With PET-OMAD-S (machine-learned potential), we obtain for wurtzite gallium phosphide ((0001) in-plane biaxial strain of +0.75%) an atomic volume of 20.3 Å3/atom. Experimentally, unstrained GaP (F-43m) has a volume of 20.24 Å³/atom (diffraction).
Calculations on Cs$_{2}$TiF$_{6}$ (cesium hexafluorotitanate) (space group P$\bar{3}$m1) ((0001) in-plane biaxial strain of +1.5%) with DFT-PBEsol yield a unit-cell edge length a of 6.243 angstrom, a unit cell dimension c of 4.929 angstrom, a ρ$_{calc}$ of 4.269 g/cc, an average nearest-neighbour interatomic distance of 2.163 angstrom, a shortest Cs nearest-neighbour distance of 3.158 angstrom and a longest Cs–X distance (X = first-shell neighbor) of 3.237 angstrom. In experiments on unstrained Cs2TiF6 (P-3m1), the density is 4.1 g/cm³. In experiments on unstrained Cs2TiF6 (hexagonal, P-3m1), a = 6.15, c = 4.96 Å (X-ray diffraction).
Calculations on cubic strontium molybdate(IV) with PET-OMat-S (machine-learned potential) yield an atomic volume of 13.4 Å3/atom.
With PBE+D3(BJ), we obtain for WMoSSe3 (space group Pmn21) (+0.5% biaxial strain in the (010) plane) (remark: doubtful) an electron effective mass of 0.55 m_e.